First-principles data

BaSrZrPbO6 (space group Pmmm)
functional: PBEsol
remark: doubtful
hole effective mass (harmonic mean over directions): 1.159 mₑ

BaMnAu2 (space group P4/mmm), -0.5% (110) biaxial strain
functional: SevenNet-0 (machine-learned potential)
E_strained − E_unstrained: 0.226 meV per atom
avg. in-plane stress (+ = tension): -0.299 GPa

ordered PbGeSe1.5Te1.5 (space group Cm), -3% (001) biaxial strain
functional: LDA
electronic density of states near the Fermi level (within about 0.2 eV): 0.540 states/eV per atom
E_strained − E_unstrained: 6.516 meV per atom
avg. in-plane stress (+ = tension): -1.284 GPa

Ni3Cu3In2 (space group R3m), at 3 GPa
functional: rVV10
electronic density of states near the Fermi level (within about 0.2 eV): 0.522 states/eV per atom

SiO2 (space group P6222)
functional: r2SCAN
formation energy from the elements: -2.92 eV per atom
lab value: SiO2 (low quartz (α-quartz), P3121): formation enthalpy = -910.9 kJ/mol (298 K)

ordered Ge1.5Si1.5N4 (space group R3), uniaxial strain ε = +0.75% along [0001]
functional: PBEsol
⟨ε⊥⟩: -0.148 %

VOBr, sheet
functional: PBEsol
unit-cell edge length a: 3.363 angstrom
cell parameter along the b axis: 3.835 angstrom
mean nearest-neighbour distance: 2.130 angstrom
vertical distance between the top and bottom atoms: 5.237 angstrom

Al7As4Sb3 (space group R3m), -0.5% (0001) biaxial strain
functional: PET-OMAD-S (machine-learned potential)
V/N: 25.3 Å³/atom

Sn5CdO6 (space group Pmm2)
functional: PBE+D3(BJ)
V/N: 17.1 Å³/atom

CoPt (space group Pm-3m), under an applied pressure of 6 GPa
functional: revPBE
electronic density of states near the Fermi level (within about 0.2 eV): 1.648 states/eV per atom
mean carrier speed at the Fermi energy: 2.418 10⁵ m/s
near-EF spin polarization: -87.53 %
largest local spin magnetic moment μ_spin: 1.976 μB
lab value: CoPt (P4/mmm) at ambient pressure: ordered moment = 1.7 μB (powder, for Co, neutron diffraction)

InBPSb (space group R3m), under an applied pressure of 3 GPa
functional: r2SCAN
Voigt–Reuss–Hill shear modulus: 50.69 GPa
Hill Young's modulus EH: 128.1 GPa
elastic stiffness constant C11: 161.6 GPa
elastic stiffness constant C12: 49.82 GPa
elastic stiffness constant C13: 45.59 GPa

ordered AlSb0.75As0.25 (space group Amm2)
functional: PBE
longest center-to-vertex distance in the Al coordination polyhedron: 2.709 angstrom

MgFeF4 (space group Cmmm), -2.25% uniaxial strain along [001]
functional: PET-OMat-S (machine-learned potential)
lowest q = 0 optical phonon frequency ν_opt (minus sign if imaginary): 38.93 cm⁻¹

YZr2Ni3Al3 (space group Cm)
functional: PBE
electronic density of states near the Fermi level (within about 0.4 eV): 0.598 states/eV per atom
energy relative to the Amm2 ordering: -4.960 meV per atom

In2GaAlN4 (space group Cm), +2% biaxial strain in the (001) plane
functional: SevenNet-l3i5 (machine-learned potential)
E_strained − E_unstrained: 8.090 meV per atom
avg. in-plane stress (+ = tension): 4.728 GPa

Li2PbHfSe4 (space group Pmm2), under an applied pressure of 3 GPa
functional: PBEsol
unit-cell edge length a: 3.822 angstrom
cell parameter along the b axis: 5.387 angstrom
unit-cell parameter c: 8.245 angstrom
density ρ: 6.998 g/cc
mean nearest-neighbour distance: 2.661 angstrom
minimum first-shell distance around Se: 2.618 angstrom

elpasolite Cs2LiLaI6
functional: MACE-MPA-0+D3(BJ) (machine-learned potential)
remark: without LO-TO splitting
highest optical phonon frequency at Γ: 213 cm⁻¹

NaAgSe (space group P4/nmm)
functional: PBE
V/N: 22.6 Å³/atom

L12 Fe3Au
functional: WC
elastic stiffness constant C12: 175.5 GPa
elastic stiffness constant C44: 101.4 GPa
largest local spin magnetic moment μ_spin: 2.670 μB
ν_VRH: 0.369
longitudinal wave velocity of the polycrystalline aggregate: 4.737 km/s
speed of sound (shear waves, polycrystal): 2.157 km/s

PdAu4 (space group C2/m), -1.5% biaxial strain in the (010) plane
functional: EAM (force field)
V/N: 16.4 Å³/atom

GeSn2S3Se3 (space group Cm), on the lattice of ZrSn2S3Se3
functional: rev-vdW-DF2
hole effective mass (harmonic mean over directions): 1.200 mₑ

Ni4Cd3Si3 (space group Pm)
functional: SevenNet-l3i5 (machine-learned potential)
bulk modulus B0: 100 GPa

SbAlO3 (space group P4mm)
functional: LDA
V/N: 11.1 Å³/atom

cubic Ni4N
functional: LDA
magnetization M: 0.21 μB per atom